Simulation summary

## hafnium nickel stannide half-Heusler
PBEsol results
longitudinal speed of sound in a polycrystal: 4.852 km/s
transverse speed of sound in a polycrystal: 2.801 km/s
elastic Debye temperature: 351.3 K

## rock-salt calcium monoselenide
PET-OMAD-S (machine-learned potential) results
longitudinal speed of sound in a polycrystal: 4.819 km/s
transverse speed of sound in a polycrystal: 2.874 km/s
elastic Debye temperature: 322.8 K

## Al₂PN in P4̄m2
PBEsol results
longitudinal speed of sound in a polycrystal: 8.563 km/s
transverse speed of sound in a polycrystal: 4.632 km/s
elastic Debye temperature: 627.5 K

## iron pyrite (FeS₂)
PET-OMAD-S (machine-learned potential) results
longitudinal speed of sound in a polycrystal: 8.028 km/s
transverse speed of sound in a polycrystal: 4.938 km/s
elastic Debye temperature: 697.4 K
measured: longitudinal speed of sound 8000 m/s (pyrite, average for the mineral), transverse speed of sound 5.01 km/s (from the shear modulus and density), Debye temperature 630 K (representative value)

## B2 TiRu in Pm-3m
PET-OMAD-S (machine-learned potential) results
longitudinal speed of sound in a polycrystal: 6.260 km/s
transverse speed of sound in a polycrystal: 3.429 km/s
elastic Debye temperature: 471.1 K

## HfNbB4 in Pmmm
PBEsol results
longitudinal speed of sound in a polycrystal: 8.072 km/s
transverse speed of sound in a polycrystal: 5.093 km/s
elastic Debye temperature: 790.8 K

## PdLi₂O₂ in Immm, under uniaxial strain of -1.5% in the [010] direction
PBEsol results
longitudinal speed of sound in a polycrystal: 5.787 km/s
transverse speed of sound in a polycrystal: 3.074 km/s
elastic Debye temperature: 471.8 K

## rock-salt sodium iodide, under 0.5 GPa
PET-OMAD-S (machine-learned potential) results
longitudinal speed of sound in a polycrystal: 2.838 km/s
transverse speed of sound in a polycrystal: 1.568 km/s
elastic Debye temperature: 163.9 K
measured: NaI (Fm-3m) at ambient pressure: longitudinal speed of sound 2.72 km/s (298 K), Debye temperature 165 K (calorimetric); NaI (NaCl structure, Fm-3m) at ambient pressure: transverse speed of sound 1.518 km/s (polycrystal, derived from elastic constants and density, VRH average)

## RhPd in P4/mmm
PBEsol results
longitudinal speed of sound in a polycrystal: 5.576 km/s
transverse speed of sound in a polycrystal: 2.884 km/s
elastic Debye temperature: 398.8 K

## LiZnP in F-43m
PET-OMAD-S (machine-learned potential) results
longitudinal speed of sound in a polycrystal: 6.106 km/s
transverse speed of sound in a polycrystal: 3.792 km/s
elastic Debye temperature: 502.4 K

## Cd2TeS in Cm
PBEsol results
longitudinal speed of sound in a polycrystal: 3.522 km/s
transverse speed of sound in a polycrystal: 1.619 km/s
elastic Debye temperature: 176.4 K

## zinc-blende ZnS, +6.75% shear deformation between [001] and [110]
PBEsol results
longitudinal speed of sound in a polycrystal: 5.434 km/s
transverse speed of sound in a polycrystal: 2.852 km/s
elastic Debye temperature: 355.1 K
measured: unstrained ZnS (F-43m): transverse speed of sound 2.78 km/s (from the shear modulus and density), Debye temperature 339 K (calorimetric, low-temperature heat capacity); unstrained ZnS (sphalerite, F-43m): longitudinal speed of sound 5.31 km/s (mean value for mineral)